DFT results

Calculations on a neutral vacancy on the mercury sublattice (site 3 of 3) in Hg₃Cd₃SeTe₅ in Pmm2 (24-atom cell, from the pure elements) with SevenNet-l3i5 (machine-learned potential) yield a defect formation energy of 1.02 eV.
Calculations on OsBaF₆ in R3̄m with DFT (r2SCAN) (remark: doubtful) yield a directionally averaged hole effective mass (harmonic mean) of 8.008 m₀.
Calculations on a neutral vacancy on the aluminum sublattice in AlAg₂BaSe₄ in I222 (32-atom cell) with hybrid DFT (HSE06) yield a mean density of states in a window of roughly ±0.4 eV centred on EF of 0.242 states/eV per atom.
With HISS, we obtain for Co₅FeZr₆(010) in Cmmm (20.0 Å film) a magnetic moment of 0.39 μB/atom.
Calculations on PbCuYbSe₃ in Cmcm with DFT (PBEsol) yield a mean density of states in a window of roughly ±0.4 eV centred on EF of 2.247 states/eV per atom.
With HISS, we obtain for GaCuHf₄C₂ in P6̄m2 a mean density of states in a window of roughly ±0.4 eV centred on EF of 0.379 states/eV per atom.
With DFT (PBEsol), we obtain for CaPd2In7 in I4/mmm a cell volume per atom of 22.6 Å³/atom.
With LAK, we obtain for a (100) slab of Al₂S₃ (aluminum sulfide) in C2/m (14.9 Å film) a theoretical lowest direct bandgap of 2.508 eV. In the lab, bulk Al2S3 (α, P61) shows a band gap of 4.1 eV (300 K).
Calculations on the (0001) surface of MgAg4Al2 in R-3m (13.9 Å film) with v2-sregTM yield an E_vac − EF of 3.91 eV.
With DFT (PBEsol), we obtain for Zr substituting for Ti (next to 12 Co, 2 Ta and 2 Ti) in Ti2TaMoCo8 in Pmm2 (1 in 4) (remark: doubtful) a net magnetic moment of the simulation cell (spin only) of 5.008 Bohr magnetons.
With DFT (r2SCAN), we obtain for Bi substituting for Te (site 2 of 3) in Zn3SeTe2 in Pmm2 (1 in 8) (remark: doubtful) a net magnetic moment of the simulation cell (spin only) of 0.333 Bohr magnetons and a max. atomic spin moment ms of 0.078 Bohr magnetons.
With EAM (force field), we obtain for AlCu₂Co₂(001) in I4/mmm (21.3 Å film) an E_surf of 1.57 J m⁻².
Calculations on PtTeSe₂S₂ in P1 with HSEsol (remark: doubtful) yield a theoretical band gap Eg of 0.39 eV.
Calculations on WV₂ in I4/mmm with DFT (PBEsol) yield a mean density of states in a window of roughly ±0.4 eV centred on EF of 1.162 states/eV per atom.
Calculations on the neutral titanium self-interstitial in TiNb₃C₂Ge₂ in P3m1 (32-atom cell, from the pure elements) with r²SCAN+SOC (remark: doubtful: it includes the strain energy of another functional's geometry) yield a defect formation energy of 1.72 eV.
With mBEEF, we obtain for a neutral vacancy on the platinum sublattice (site 2 of 4) in Sn₂Pt₉Hf in P4/mmm (24-atom cell) (remark: doubtful: the average over energy may be far from the value at the Fermi level itself, and can even change the other way) a mean density of states in a window of roughly ±0.4 eV centred on EF of 0.322 states/eV per atom.
Calculations on CoRuScP₂ in I4̄m2 with DFT (PBEsol) yield a formation energy from the elements of -1.03 eV/atom.
With DFT (r2SCAN), we obtain for Ba3SrNi2Bi2O12 in P-4m2 a cell volume per atom of 13.4 Å³/atom.
With DFT (r2SCAN), we obtain for neutral nitrogen at an interstitial site in NiHf₅Sb₃ in P6₃/mcm (36-atom cell) a mean density of states in a window of roughly ±0.4 eV centred on EF of 0.535 states/eV per atom.
Calculations on Sn₂Pd₃Ca₂ in R3m with SevenNet-0 (machine-learned potential) yield a bulk modulus B of 64 GPa.
Calculations on Ni₃Pd₂PtFe₄ in P4mm with DFT (PBEsol) yield a bulk modulus B of 214 GPa.
Calculations on an antimony atom occupying a cadmium lattice site (next to 4 Se) in Cd₃Se₂Te in P31m (1 in 18) with PBEsol+SOC (remark: doubtful: the moment doesn't fit the electron count, so bands are partly filled on this k-mesh) yield a net magnetic moment of the simulation cell (spin only) of 0.737 Bohr magnetons, a max. atomic spin moment ms of 0.206 Bohr magnetons and a max. abs. orbital moment on a single atom of 0.001 Bohr magnetons.
With DSH, we obtain for a germanium atom occupying a zinc lattice site in wurtzite zinc telluride (1 in 18) a theoretical largest eigenvalue gap in the neighborhood of the Fermi level of 1.814 eV and a theoretical E_LUMO − E_HOMO of 1.814 eV. When ZnTe (P63mc) is measured, the band gap is 2.3 eV (nanostructure, micro-photoluminescence of single nanowires at room temperature).
Calculations on Mg₂SrF₆(112̄0) in P3̄1m (10.5 Å film) with DFT (PBEsol) yield an E_vac − E_CBM of 2.22 eV.
Calculations on a phosphorus atom occupying an arsenic lattice site (5-fold site) in Ni₃PdTiZrHfAs₄ in P1 (1 in 12) with DFT (PBEsol) yield a substitutional energy of -0.53 eV.
Calculations on a (100) film of In₃Y₄Mg (about 10 Å thick ({110} on the underlying cubic axes), with Hg for the outermost In) with DFT (PBEsol) yield a mean density of states in a window of roughly ±0.2 eV centred on EF of 0.948 states/eV per atom.
With rVV10, we obtain for a sheet of Ga₃In₃STe₅ in Cm (2 layers) (remark: doubtful) an E_vac − E_CBM of 4.33 eV.
With DFT (r2SCAN), we obtain for Cu₃Bi₂YO₆ in C2/m a formation energy from the elements of -1.50 eV/atom.
Calculations on a neutral vacancy on the antimony sublattice in InSbTe₂ in P4/mmm (32-atom cell) with hybrid DFT (HSE06) yield a theoretical E_LUMO − E_HOMO of 0.000 eV.
With HISS, we obtain for ZrTi3Ru2 in P4/mmm a mean density of states in a window of roughly ±0.4 eV centred on EF of 0.526 states/eV per atom.
With DFT (r2SCAN), we obtain for the (010) surface of Y6C2NTe3 in C2/m (11.3 Å film) an average nearest-neighbor distance ⟨dNN⟩ of 2.539 angstrom, a geometric slab thickness excluding atomic radii of 10.54 angstrom and a minimum distance between any two atoms of 2.281 angstrom.
With r²SCAN+rVV10, we obtain for Hg substituting for Zn in Zr3RuZn2 in P-3m1 (1 in 12) a substitutional energy of 0.48 eV.